First-principles data

Experimentally, CdS (P63mc) has a volume of 25.12 Å³/atom (diffraction). When wurtzite CdS (No. 186) is calculated with MACE-MPA-0 (a learned potential that was trained on PBE), at its own relaxed structure and not DFT's, the mean atomic volume is 26 Å3/atom.